Al1 F4 Li1 (Cmmm) was studied in DFT-r2SCAN, where its computed VBM–CBM gap equals 8.76 eV.
LaZrPd2Ge2 (P-3m1) (on the lattice of LaZrNi2Ge2) was studied in optPBE-vdW, where its computed VBM–CBM gap equals 0.00 eV.
NaAu3HfTe4 (P-43m) was studied in r²SCAN0, where its computed VBM–CBM gap equals 2.11 eV.
InGaScAsS3 (Cm) was studied in DFT-HSE06, where its computed VBM–CBM gap equals 1.51 eV.
Within PBEsol+D3(BJ), cubic SrCl2 (-0.8% uniaxial strain along [110]) is found to have a computed VBM–CBM gap of 5.30 eV. Measurements on unstrained SrCl2 (Fm-3m) find a band gap of 7.5 eV.
Within AM05, BaAgZn2Ga (Imm2) (at 2 GPa) is found to have a computed VBM–CBM gap of 0.00 eV.
Y3AlGeO8 (Cm) was studied in DFT-HSE06, where its computed VBM–CBM gap equals 4.39 eV.
Ca1 Co2 Si2 (I4/mmm) (+3% uniaxial strain along [110], other dimensions held) was studied in DFT-HSE06, where its computed VBM–CBM gap equals 0.00 eV.
Within HISS, Co1 Ir1 Si2 (Pmn21) is found to have a computed VBM–CBM gap of 0.00 eV.
zinc blende GaAs (F-43m) was studied in WC, where its computed VBM–CBM gap equals 0.34 eV. Experimentally, it has a band gap of 1.42 eV (zincblende, 297 K, earlier measurement quoted from literature).
Within DFT-HSE06, Al1 As4 In3 (Pmm2) is found to have a computed VBM–CBM gap of 0.87 eV.
cinnabar-phase CdTe (+1% uniaxial strain along [1-100], other dimensions held) was studied in WC, where its computed VBM–CBM gap equals 0.00 eV. In the lab, unstrained CdTe (phase not stated) shows a band gap of 1.5 eV (bulk crystal).
Cs4ClBr3 (Pm-3m) (on the lattice of Fr4ClBr3) was studied in DD-r²SCANH, where its computed VBM–CBM gap equals 7.53 eV.
Zn3S2Se (I-4m2) (-1.5% biaxial strain in the (100) plane) was studied in DFT (LDA), where its computed VBM–CBM gap equals 1.52 eV.
Ba2Pd2Ag (C2/m) was studied in DFT-HSE06, where its computed VBM–CBM gap equals 0.00 eV.
Within SCAN+rVV10, Mg2 Si2 Sr1 (I4/mmm) is found to have a computed VBM–CBM gap of 0.00 eV.
Within DFT (LDA), HfZr3Se6Te2 (P3m1) is found to have a computed VBM–CBM gap of 0.00 eV.
Within DFT-PBEsol, Al3 B1 N2 P2 (P-4m2) is found to have a computed VBM–CBM gap of 0.20 eV.
Cu3TaS3Se (R3m) was studied in DFT-HSE06, where its computed VBM–CBM gap equals 2.78 eV.
Within rSCAN, AuAlSe2 (R-3m) is found to have a computed VBM–CBM gap of 1.48 eV.
Within OFR2, Nb2 Sb3 Ta1 (Imm2) is found to have a computed VBM–CBM gap of 0.00 eV.
Within DFT-HSE06, Ga3AlN4 (P3m1) is found to have a computed VBM–CBM gap of 3.64 eV. Experiment gives Al0.25Ga0.75N (alloy) an optical gap of 4.2 eV (film, nanostructure, 10 K, approximate absorption edge, waveguide layer in GaN quantum dot heterostructure, photoluminescence excitation).
In1 Lu1 Ni4 (F-43m) was studied in DFT (LDA), where its computed VBM–CBM gap equals 0.00 eV.
PbGe5 (P-4m2) was studied in DFT-PBEsol, where its computed VBM–CBM gap equals 0.00 eV.